Calculations on HfGe in Cmcm with PBE yield a density of 9.947 g/cm³, a mean distance to the nearest neighbour of 2.759 Å, a lattice constant a of 3.816 Å, a lattice constant b of 6.602 Å, a lattice constant c of 6.657 Å and a mean distance from the Hf site to its 10 nearest neighbours of 3.084 Å.

When NbMnSi (P-62m) is measured, a = 6.416, c = 3.553 Å (diffraction). Calculations on NbMnSi in P-62m with PBE yield a density of 7.064 g/cm³, a mean distance to the nearest neighbour of 2.460 Å, a lattice constant a of 6.421 Å, a lattice constant c of 3.475 Å and a mean distance from the Mn site to its 4 nearest neighbours of 2.409 Å.